1. Al1 Cu2 In1 O4 (P-6m2, #187), at 6 GPa: PBEsol volume per atom 11 A^3/atom
2. Co1 Ni1 O6 Sb2 (P4mm, #99): BLYP DOS near EF (about ±0.2 eV) 0.420 states/eV per atom, DOS spin polarization near EF -16.76 %, largest atomic spin magnetic moment 0.699 μ_B
3. fluorite-type SiO2: MACE-MPA-0+D3(BJ) (machine-learned potential) formation energy per atom -2.0 eV atom⁻¹; vs experiment: SiO2 (phase not stated): formation enthalpy -911 kJ/mol
4. Al1 N8 Sc1 Y6 (C2/m, #12), -0.5% biaxial strain in the (001) plane: PBEsol cell length a 21.73 Å, length of lattice vector b 3.323 Å, c-axis length 5.833 Å, ρ 5.683 g/cm³, mean distance to the closest neighbouring atom 2.328 Å, distance from nitrogen to the closest atom in its first coordination shell 2.215 Å
5. Ba1 O6 Sr1 Zr2 (P4/mmm, #123), +3% biaxial strain in the (001) plane, other dimensions held: r2SCAN mean distance to the closest neighbouring atom 2.291 Å, distance from oxygen to the closest atom in its first coordination shell 2.063 Å, maximum first-shell bond length around oxygen 2.152 Å
6. ZnSiN2 (P3m1): PBE bulk modulus B0 166 GPa
7. γ-Nb5Si3: PBEsol cell length a 7.505 Å, c-axis length 5.221 Å, ρ 7.156 g/cm³, mean distance to the closest neighbouring atom 2.593 Å, distance from niobium to the closest atom in its first coordination shell 2.587 Å, maximum first-shell bond length around niobium 3.249 Å; vs experiment: a = 7.536, c = 5.248 Å (γ, Mn5Si3 type (D88)), density 7.05 g/cm³ (hexagonal, stabilized by carbon, nitrogen and boron)
8. Co1 O4 Sr1 Y1 (Cmcm, #63), Amm2 order with 78% unlike pairs: PET-OMat-S (machine-learned potential) volume per atom 12 A^3/atom
9. Cd1 Ga4 Mg1 O8 (F-43m, #216), +1% biaxial strain in the (001) plane: PBEsol (remark: doubtful) hole effective mass mh* harmonically averaged over directions 1.026 m_e
10. O8 Si3 Sn1 (P2/m, #10), +0.75% uniaxial strain along [001]: vdW-DF hole effective mass mh* harmonically averaged over directions 1.438 m_e
11. rutile VO2 (P4_2/mnm, #136), +1.6% biaxial strain in the (001) plane: SevenNet-0 (machine-learned potential) volume per atom 11 A^3/atom; vs experiment: unstrained VO2 (P42/mnm): volume 9.77 Å³/atom (diffraction)
12. tetragonal BaTiO3: AM05 (remark: doubtful) hole effective mass mh* harmonically averaged over directions 1.206 m_e
13. Bi3 S2 Sb3 Se1 Te6, two-dimensional (2D) nanosheet, -1.6% biaxial strain in its plane: PBE+D3(BJ) (remark: doubtful) electron affinity 3.9 eV
14. O3 Pb1 Zr1 (Pm-3m, #221), at 5 GPa: PBEsol calculated minimum vertical band gap 2.324 eV
15. Ge5 Si4 Sn1 (I-4, #82), -1% uniaxial strain along [001]: PBEsol calculated minimum vertical band gap 1.093 eV
16. Hg4 P4 Pb1 Si1 (Amm2, #38), on the lattice of Au4PbSiP4: PBEsol mean distance to the closest neighbouring atom 2.509 Å, mean distance between the Hg site and its first-shell neighbors 2.747 Å
17. Al1 B4 N1 P4 (R3m, #160): GFN1-xTB (tight binding) volume per atom 12 A^3/atom
18. Cd3 Cu2 P10 (R3m, #160), +1% uniaxial strain along [1-100], other dimensions held: PBEsol calculated band gap 0.8 eV
19. Cu2 S1 Se1 (P3m1, #156): PBE DOS near EF (about ±0.4 eV) 0.353 states/eV per atom
20. Bi1 Cs1 F6 (R-3, #148), -1% biaxial strain in the (0001) plane: PBE cell length a 8.165 Å, c-axis length 8.501 Å, ρ 4.627 g/cm³, mean distance to the closest neighbouring atom 2.180 Å, distance from fluorine to the closest atom in its first coordination shell 2.040 Å, maximum first-shell bond length around fluorine 2.040 Å; vs experiment: unstrained Bi1 Cs1 F6 (R-3): a = 7.93, c = 8.27 Å (powder)
21. Ag1 Cd1 O4 V1 (Pnma, #62), -1.2% uniaxial strain along [001]: PBE+U hole effective mass mh* harmonically averaged over directions 2.315 m_e
22. Al1 Ga3 O6 (R3, #146): GFN1-xTB (tight binding) volume per atom 10 A^3/atom
23. H3 In1 Zn1 (Pm-3m, #221): PBE total density of states (TDOS) at EF 0.157 states/eV per atom
24. Pt1 Si1 Ta1 (F-43m, #216): MACE-MPA-0 (machine-learned potential) longitudinal sound speed in the polycrystalline material 4.640 km s⁻¹, transverse acoustic velocity vT in polycrystalline form 1.200 km s⁻¹, Debye characteristic temperature from elastic data 156.7 K; vs experiment: Pt1 Si1 Ta1 (Pnma): Debye temperature 318 K (polycrystal, calorimetric, low-temperature specific heat)
25. CoPd (R-3m), +1.5% uniaxial strain along [0001]: PBE mean lateral strain ε_lat -0.333 %
26. PbCdSeTe (Amm2), at 4 GPa: r2SCAN DOS near EF (about ±0.2 eV) 0.100 states/eV per atom
27. DyNiGa (Pnma): PBE volume per atom 18 A^3/atom
28. C2 Si1 Ta1 (Pmm2, #25): LAK DOS near EF (about ±0.2 eV) 0.288 states/eV per atom, average vF 4.150 10⁵ m/s
29. B2 C4 Co19 Lu5 (P6/mmm, #191): PBE cell length a 4.957 Å, c-axis length 16.28 Å
30. In1 P1 (P6_3mc, #186), on the lattice of InAs: AM05 (remark: without LO-TO splitting) highest phonon wavenumber at q = 0 (without LO–TO splitting) 281 1/cm; vs experiment: unstrained In1 P1 (zinc blende (B3), F-43m): highest zone-centre phonon 306.9 cm⁻¹ (confocal micro-Raman)
31. Au3 Rb1 Se2 (P-3m1, #164), +3.6% biaxial strain in the (0001) plane: PBEsol strain along the (0001) plane normal -5.244 %
32. half-Heusler TiFeTe: PBEsol average electron effective mass 0.66 m_e